{"formula": "langasite-type Ca3Al3NbSi2O14", "xc": "Boltzmann equation in the hybrid HSE06", "relative weight of the Wigner coherence term in κ_lat at 300 K (BTE with the HSE06 hybrid functional) [%]": 49.12, "κL,max/κL,min at 300 K (HSE06, BTE)": 1.15, "smallest eigenvalue of κ_lat (HSE06, phonon BTE, T = 300 K) [W/m·K]": 1.65, "mean phonon Γ/ω (HSE06, 300 K) [%]": 4.7, "HSE06-BTE ⟨κl⟩ at 300 K [W/m·K]": 1.73}
{"formula": "alpha-PbO2-type GeO2", "sg": "Pbcn", "xc": "r2SCANh", "volume per atom [Å³/atom]": 9.0, "expt.": "GeO2 (P42/mnm): volume = 9.21 Å³/atom (diffraction)"}
{"formula": "Ti3VC2Sb2", "sg": "P3m1, trigonal", "xc": "DFT-r2SCAN", "E_f [eV/atom]": -0.68}
{"formula": "BiCdSe2Br", "sg": "Pnma, orthorhombic", "xc": "HSE06+D3", "calculated minimum direct band gap [eV]": 2.27, "ρ_calc [g cm⁻³]": 7.13, "E_hull (compound itself excluded from the hull) [meV atom⁻¹]": -11}
{"formula": "zinc-blende InP", "sg": "F-43m", "case": "temperature: 600, bands: hse06, carriers: holes, doping: 19", "xc": "AMSET without the carriers' screening of phonons (r2SCAN's bands fitted to HSE06's, without spin-orbit coupling)", "Seebeck coefficient calculated with AMSET at 600 K and a hole concentration of 10¹⁹ cm⁻³ [μV K⁻¹]": 439, "AMSET-calculated p-type power factor maximized over carrier concentration at 600 K [μW/(cm K²)]": 43.8, "doping-optimised p-type AMSET power factor along the most favourable axis at 600 K [μW/(cm K²)]": 43.8, "p-type power factor anisotropy at 600 K (AMSET, best-axis peak over worst-axis value at the same doping)": 1.0, "p-type zT_max at 600 K for an assumed κ_lat": 1.24}
{"formula": "BaAl4O7", "sg": "C2/c, monoclinic", "xc": "DFT-HSE06", "calculated energy gap [eV]": 5.41}
{"formula": "Na2ZnS2", "sg": "Ibam, orthorhombic", "xc": "DFT-HSE06", "E_f [eV/atom]": -1.10}
{"formula": "ZrTiInN", "sg": "P-3m1", "xc": "DFT-r2SCAN", "Λ50 at 300 K (phonon BTE, r2SCAN) [nm]": 37.7, "four-phonon (4ph) share of scattering among the phonons responsible for heat transport at 300 K from the Peierls–Boltzmann equation in r2SCAN [%]": 7.0}
{"formula": "Sc3Te2Se", "sg": "C2/m, monoclinic", "xc": "DFT-r2SCAN", "avg. imaginary dielectric constant from band-to-band transitions (800–2500 nm)": 27.2, "volume-normalized absorption cross-section of a small spherical particle in water, averaged over λ = 700–1350 nm [μm² per μm³]": 11.7, "volume-normalized absorption cross-section of a small spherical particle in water, averaged over λ = 400–700 nm [μm² per μm³]": 19.2}
{"formula": "BaMnPF", "sg": "P4/nmm, tetragonal", "xc": "HSE06 with independent particles", "HSE06 high-frequency dielectric constant in the independent-particle approximation": 6.00, "optical absorption coefficient at 193 nm (HSE06 bands) [per μm]": 76.37}
{"formula": "Ca4Bi2O9", "sg": "P-3c1, trigonal", "xc": "DFT-HSE06", "calculated minimum direct band gap [eV]": 3.25}
{"formula": "CuBe2GaTe4", "sg": "I-4, tetragonal", "xc": "BSE on r2SCAN", "Be K-edge XLD [Mb]": 3.46, "redshift of the first beryllium K-edge peak from the conduction band onset by the Bethe-Salpeter equation [eV]": -1.3}
{"formula": "VMo2O6", "sg": "P42/mnm, tetragonal", "xc": "r2SCAN+U+rVV10", "largest atomic magnetic moment [μ_B]": 1.13, "saturation magnetic polarisation Js [T]": 0.59, "spin polarization ratio at the Fermi energy (absolute value) [%]": 100, "energy advantage of parallel spin alignment over the best alternative arrangement [meV per magnetic atom]": 17}
{"formula": "cubic pyrochlore yttrium digermanate", "case": "temperature: 300", "xc": "DFT-HSE06", "lattice thermal conductivity (LTC) along the highest-LTC direction, HSE06-BTE, 300 K [W/m·K]": 6.33, "orientation-averaged phonon thermal conductivity at 300 K excluding phonon-isotope scattering (BTE with the HSE06 hybrid functional) [W/m·K]": 6.35, "τ_4ph⁻¹/τ_tot⁻¹ for heat-carrying phonons at T = 300 K (HSE06, Boltzmann equation) [%]": 13.0, "thermal-conductivity-weighted median phonon mean free path at 300 K from HSE06 BTE calculations [nm]": 41.0, "κph(300 K) along a from HSE06 Boltzmann transport calculations [W/m·K]": 6.33, "b-axis lattice thermal conductivity at 300 K (HSE06, phonon BTE) [W/m·K]": 6.33}
{"formula": "Sc2InO", "sg": "P63/mmc", "case": "temperature: 300, grain: 20", "xc": "DFT-r2SCAN", "remark": "without scattering by electrons; metallic, and in good metals electrons carry most of the heat; the lattice part leaves out scattering by electrons, so may be too high", "lattice contribution to the thermal conductivity at 300 K, maximized over direction (Boltzmann equation, r2SCAN functional) [W/m·K]": 11.31, "isotopically pure average lattice thermal conductivity at 300 K (r2SCAN, BTE) [W/m·K]": 9.98, "aa component of the lattice thermal conductivity tensor at 300 K (BTE with r2SCAN force constants) [W/m·K]": 11.31, "lattice thermal cond. κ_latt ∥ b (T = 300 K, r2SCAN, Boltzmann eq.) [W/m·K]": 11.31, "r2SCAN BTE lattice thermal conductivity along c at 300 K [W/m·K]": 7.25}
{"formula": "β-tungsten monoboride", "xc": "linear response in r2SCAN", "electron-phonon coupling constant λ (r2SCAN)": 0.67}